Calculated properties

DFT-PBEsol gives Heusler LiAg2Sn a density of states within about 0.2 eV of the Fermi level of 0.228 states/eV per atom, a mean Fermi velocity of 12.15 10⁵ m/s, a shear modulus (Hill average) of 21.17 GPa, a Young's modulus (Hill average) of 58.04 GPa, an elastic constant C11 of 82.34 GPa and an elastic constant C12 of 71.28 GPa.
DFT-PBEsol predicts that TiN (titanium nitride) (space group Fm-3m) (at the lattice parameters of TiC) has a density of states within about 0.2 eV of the Fermi level of 0.441 states/eV per atom, a mean Fermi velocity of 6.832 10⁵ m/s, a shear modulus (Hill average) of 169.3 GPa, a Young's modulus (Hill average) of 407.2 GPa, an elastic constant C11 of 475.1 GPa and an elastic constant C12 of 105.0 GPa. As measured, unstrained TiN (Fm-3m) has a shear modulus of 176.2 GPa and a Young's modulus of 340 GPa. As measured, unstrained TiN (cubic, Fm-3m) has a C11 of 631 GPa and a C12 of 171 GPa.
DFT-PBE gives HfVMoC2 (space group R3m) a density of states within about 0.2 eV of the Fermi level of 0.308 states/eV per atom.
DFT (r2SCAN) predicts that AgCuSn2 (space group P-3m1) has a density of states within about 0.2 eV of the Fermi level of 0.332 states/eV per atom, a mean Fermi velocity of 10.72 10⁵ m/s, a shear modulus (Hill average) of 29.58 GPa, a Young's modulus (Hill average) of 78.45 GPa, an elastic constant C11 of 112.6 GPa and an elastic constant C12 of 65.17 GPa.
DFT (LDA) predicts that NiRhAl2 (space group P4/mmm) has a density of states within about 0.2 eV of the Fermi level of 0.397 states/eV per atom, a mean Fermi velocity of 4.976 10⁵ m/s, a shear modulus (Hill average) of 96.02 GPa, a Young's modulus (Hill average) of 249.8 GPa, an elastic constant C11 of 297.1 GPa and an elastic constant C12 of 157.0 GPa.
DFT (r2SCAN) predicts that Ti2AlB (space group P63/mmc) has a density of states within about 0.2 eV of the Fermi level of 0.585 states/eV per atom, a shear modulus (Hill average) of 81.34 GPa, a Young's modulus (Hill average) of 198.1 GPa, an elastic constant C11 of 220.1 GPa, an elastic constant C12 of 76.42 GPa and an elastic constant C13 of 55.91 GPa.
DFT (r2SCAN) gives C54 titanium disilicide (+1.5% uniaxial deformation along [010]) a density of states within about 0.2 eV of the Fermi level of 0.342 states/eV per atom, a Drude plasma energy (mean over directions) of 5.339 eV and a resistivity times mean free path, ρλ (mean over directions) of 12.15 10⁻¹⁶ Ω m². Experimentally, unstrained TiSi2 (Fddd) has a plasma energy of 4.2 eV (Drude fit to optical constants).
PBE+SOC gives rock-salt NbC (space group Fm-3m) (+0.8% biaxial strain in the (001) plane) a density of states within about 0.2 eV of the Fermi level of 0.365 states/eV per atom and a mean Fermi velocity of 8.032 10⁵ m/s.